Computed values

PBE predicts that W3GeSi5 (space group Fmm2) (at 16 GPa) has a cell volume per atom of 13.1 A^3/atom.

PET-OMat-S (machine-learned potential) gives NbSiBi (space group #129) a cell volume per atom of 19.9 A^3/atom.

PBE predicts that InCuGa2O4 (space group P-6m2) (-0.8% biaxial strain in the (10-10) plane) has a cell volume per atom of 12.3 A^3/atom.

PBE gives NiPtFeMn (space group #25) (remark: doubtful) a cell volume per atom of 13.2 A^3/atom.

MACE-MPA-0 (machine-learned potential) gives BaSrIrO4 (space group I4mm) (-1.2% biaxial strain in the (001) plane) a cell volume per atom of 14.9 A^3/atom.

PET-OMAD-S (machine-learned potential) gives Ta2LaNaO6 (space group #123) (-2% biaxial strain in the (110) plane) a cell volume per atom of 12.5 A^3/atom.

PBEsol predicts that Nb2W5 (space group C2/m) (-0.5% biaxial strain in the (010) plane) has a cell volume per atom of 16.0 A^3/atom.

PBE gives Ni2HfCaC2 (space group #115) (-1% biaxial strain in the (001) plane) a cell volume per atom of 14.4 A^3/atom.

CHGNet 0.3.0 (machine-learned potential) gives ZrPbO3 (space group #38) a cell volume per atom of 15.3 A^3/atom. In experiments on it, the volume is 14.36 Å³/atom (diffraction).

PET-OMat-S (machine-learned potential) gives InTlSSe (space group #123) a cell volume per atom of 25.7 A^3/atom.

r2SCAN gives SnHfO4 (space group #18) a cell volume per atom of 12.0 A^3/atom.

PET-OMat-S (machine-learned potential) gives CsHgBr3 (space group Amm2) (at 0.5 GPa) a cell volume per atom of 35.9 A^3/atom. As measured, CsHgBr3 (P32) at ambient pressure has a volume of 37.04 Å³/atom (296 K, diffraction).

PBE gives CuPbOF (space group #129) a cell volume per atom of 14.8 A^3/atom.

PBEsol gives ordered Ge0.25Si0.75 (space group #160) (+0.75% biaxial strain in the (0001) plane) a cell volume per atom of 20.9 A^3/atom.

PBEsol predicts that ordered Hf0.4Ti0.6N (space group #12) (+2% biaxial strain in the (001) plane) has a cell volume per atom of 10.5 A^3/atom.

PBE predicts that Mo2ReTaP4 (space group #25) (-1% biaxial strain in the (001) plane) has a cell volume per atom of 14.6 A^3/atom.